Simulation summary

When CoNiAg in I4mm is calculated with GAM, the N(E) within ~0.2 eV of EF is 0.902 states/eV per atom, the average electron speed at the Fermi level is 2.750 10⁵ m/s, the near-EF spin polarization is -69.07 % and the largest local magnetic moment (spin contribution) is 1.915 Bohr magnetons.
When K3O4Br in I4/mmm is calculated with r²SCAN-L, the computed VBM–CBM gap is 0.00 eV.
We ran DFT-HSE06 on In4GaAs4Sb in R3m and found that its volume per atom is 28.6 Å³/atom.
We ran GFN1-xTB (tight binding) on anti-CdI2-type Ti2O in P-3m1 (+1% strain applied along the [1-100] axis) and found that its lowest ω_opt(Γ) (< 0 if imaginary) is 155.6 cm-1.
When ZnIn4N4S in R3m is calculated with PET-OMat-S (machine-learned potential), the lowest ω_opt(Γ) (< 0 if imaginary) is 38.08 cm-1.
When ScZnAlO4 in R3m is calculated with DD-RSH-CAM, the computed VBM–CBM gap is 6.59 eV.
We ran optB88-vdW on Hf4AlSnC2 in P-6m2 and found that its computed VBM–CBM gap is 0.00 eV.
We ran HSE06+BSE on rock-salt CaO and found that its lowest direct exciton binding energy is 0.490 eV, its spectral position of the lowest-energy bright exciton is 5.141 eV and its index of refraction n at a wavelength of 589 nm accounting for electron-hole attraction is 2.046. Experiment gives it a refractive index of 1.837 (lime, cubic, at 589 nm).
When delafossite CuGaO2 in R-3m (+0.8% uniaxial strain along [0001]) is calculated with MACE-MPA-0 (machine-learned potential), the volume per atom is 11.5 Å³/atom. In experiments on unstrained CuGaO2 (R-3m), the volume is 11.32 Å³/atom (diffraction).
We ran WC on RbCl2 in I4/mmm and found that its volume per atom is 34.8 Å³/atom.
When Hf3TaC2N2 in Cmmm (at the lattice parameters of Hf3ZrC2N2) is calculated with DFT (LDA), the N(E) within ~0.2 eV of EF is 0.279 states/eV per atom.
We ran DFT-HSE06 on BaCdOSe in P63mc (ε_biax = -0.75% in the (0001) plane) and found that its computed VBM–CBM gap is 2.66 eV.
When MgVI4 in R-3m (+2.4% strain applied along the [11-20] axis) is calculated with HSE06+D3(BJ), the lowest ω_opt(Γ) (< 0 if imaginary) is 20.95 cm-1.
We ran r²SCAN+SOC on CaMgGa2Al in F222 and found that its N(E) within ~0.4 eV of EF is 0.235 states/eV per atom.
When Ba3Ti2S6 in I4/mmm is calculated with PET-OMat-S (machine-learned potential), the volume per atom is 26.3 Å³/atom.
We ran DFT-HSE06 on WAs2 in C2/m and found that its computed VBM–CBM gap is 0.00 eV.